{"compound": "Cs1 La1 S2", "space_group": "R-3m, No. 166", "system": "[0001], [1-100] shear strain component = +3%", "method": "DFT-PBE", "mean distance to the nearest neighbour [Å]": 3.060, "shortest distance from La to its first shell of neighbours [Å]": 2.916, "longest distance from La to its first shell of neighbours [Å]": 2.936}
{"compound": "Mn1 Ni1", "space_group": "R-3m, No. 166", "system": "ε_biax = +1.5% in the (0001) plane", "experimental value": "unstrained Mn1 Ni1 (P4/mmm): volume 11.89 Å³/atom (diffraction)", "method": "MEAM (force field)", "volume [Å³ per atom]": 11.9}
{"compound": "Co2 O6 Pb1 Zr1", "space_group": "P4/mmm, No. 123", "method": "WC", "remark": "doubtful", "magnetic moment [μB per atom]": 0.00}
{"compound": "layered perovskite Li2La2Ti3O10", "system": "P = 4 GPa", "experimental value": "Li2La2Ti3O10 (I4/mmm) at ambient pressure: a = 3.83, c = 26.56 Å (powder X-ray diffraction)", "method": "DFT-PBEsol", "lattice constant a [Å]": 3.823, "lattice constant c [Å]": 25.57, "density [g/cm³]": 5.290, "mean distance to the nearest neighbour [Å]": 1.961, "shortest distance from Li to its first shell of neighbours [Å]": 1.983, "longest distance from Li to its first shell of neighbours [Å]": 1.983}
{"compound": "Au1 Ni2 Ti1 Zn2", "space_group": "P4mm, No. 99", "method": "r2SCAN+SOC", "density of states within about 0.2 eV of the Fermi level [states/eV per atom]": 0.696}
{"compound": "CaBaHfZrO6", "space_group": "Pm", "system": "+3% uniaxial strain along [100], other dimensions held", "method": "SevenNet-0+D3(BJ) (machine-learned potential)", "energy relative to the unstrained cell [meV/atom]": 7.688, "uniaxial stress, positive in tension [GPa]": 5.460}
{"compound": "SiGe3", "space_group": "P3m1", "system": "-1.5% biaxial strain in the (0001) plane", "method": "DFT-PBEsol", "volume [Å³ per atom]": 21.6}
{"compound": "ordered Hg0.8Mg0.2Te", "space_group": "Imm2, No. 44", "method": "MACE-MPA-0+D3(BJ) (machine-learned potential)", "bulk modulus [GPa]": 39}
{"compound": "B2AsSb", "space_group": "R3m", "system": "+2% uniaxial strain along [0001], other dimensions held", "method": "optB88-vdW", "energy relative to the unstrained cell [meV/atom]": 5.186, "uniaxial stress, positive in tension [GPa]": 5.049}
{"compound": "Ge2 Ni1 Ru1", "space_group": "P2_1/m, No. 11", "system": "under biaxial strain of +2.4% in the (001) plane, other dimensions fixed", "method": "DFT (LDA)", "density of states within about 0.2 eV of the Fermi level [states/eV per atom]": 0.437, "energy relative to the unstrained cell [meV/atom]": 19.69, "mean in-plane stress, positive in tension [GPa]": 9.026}
{"compound": "ordered Sn0.5Ge0.25Si0.25", "space_group": "Pm, No. 6", "system": "[010], [100] shear strain component = +1.2%", "method": "DFT-PBE", "mean distance to the nearest neighbour [Å]": 2.549, "shortest distance from Sn to its first shell of neighbours [Å]": 2.616, "longest distance from Sn to its first shell of neighbours [Å]": 2.893}
{"compound": "B3 Ca3 Li1 Mg1 N6", "space_group": "R-3m, No. 166", "system": "ε_biax = +3.6% in the (0001) plane", "method": "DFT-r2SCAN", "energy relative to the unstrained cell [meV/atom]": 19.90, "mean in-plane stress, positive in tension [GPa]": 6.968}
{"compound": "Ba2MnVO6", "space_group": "Pmm2", "method": "DFT-PBEsol", "volume [Å³ per atom]": 12.1}
{"compound": "Bi1 Li2 Nb1 O6", "space_group": "R3, No. 146", "system": "ε_biax = +1.5% in the (0001) plane", "method": "DFT-PBEsol", "lattice constant a [Å]": 5.426, "lattice constant c [Å]": 14.22, "density [g/cm³]": 5.659, "mean distance to the nearest neighbour [Å]": 2.028, "shortest distance from Nb to its first shell of neighbours [Å]": 1.908, "longest distance from Nb to its first shell of neighbours [Å]": 2.125}
{"compound": "hafnium diselenide (HfSe2)", "space_group": "Fm-3m, No. 225", "experimental value": "HfSe2 (P-3m1): density 7.46 g/cm³", "method": "DFT-PBEsol", "density [g/cm³]": 8.259, "mean distance to the nearest neighbour [Å]": 2.801, "lattice constant a [Å]": 6.468, "mean distance from the Se site to its 4 nearest neighbours [Å]": 2.801}
{"compound": "La2 Ni1 O6 Si1", "space_group": "P4/mmm, No. 123", "method": "DFT-PBEsol", "remark": "not the ground state", "density [g/cm³]": 7.108, "mean distance to the nearest neighbour [Å]": 1.969, "lattice constant a [Å]": 3.736, "lattice constant c [Å]": 7.707, "mean distance from the Ni site to its 4 nearest neighbours [Å]": 1.868}